- Au₃SnBi₂ in Fmmm, no. 69: GGA-PBEsol average volume per atom 24.2 Å³/atom
- WZnAl₂ in I4̄m2, no. 119, at 5 GPa: r²SCAN a-axis length 3.668 angstrom, unit-cell parameter c 8.370 angstrom, ρ 8.941 g/cm3, ⟨d_NN⟩ 2.594 angstrom, min. Zn–1NN distance 2.594 angstrom, largest Zn–ligand distance in the first coordination shell 2.782 angstrom
- In₃Te₄ in R3̄m, no. 166, +1% biaxial strain in the (0001) plane, other dimensions held: HSE06+D3(BJ) calculated electronic band gap 0.00 eV
- Ga₂Se₂Te in I4₁md, no. 109, -1.5% biaxial strain in the (110) plane: PET-MAD-S 1.6 (machine-learned potential) average volume per atom 28.4 Å³/atom; vs experimental value: unstrained Ga2Se2Te (I41md): volume = 28.26 Å³/atom (diffraction)
- Cu2Au2Ag in C2/c, +0.75% biaxial strain in the (001) plane: r²SCAN (remark: without LO-TO splitting) maximum zone-center phonon frequency (no LO-TO splitting) 204 cm⁻¹
- HgLaScCd in F-43m: r²SCAN (remark: without LO-TO splitting) maximum zone-center phonon frequency (no LO-TO splitting) 139 cm⁻¹
- Ti₂C in P3̄m1, no. 164: GFN1-xTB (tight binding) average volume per atom 12.7 Å³/atom
- WZ InP, +1.5% uniaxial strain along [1-100]: GFN1-xTB (tight binding) (remark: without LO-TO splitting) maximum zone-center phonon frequency (no LO-TO splitting) 334 cm⁻¹; vs experimental value: unstrained InP (zinc blende (B3), F-43m): highest zone-centre phonon = 306.9 cm⁻¹ (confocal micro-Raman)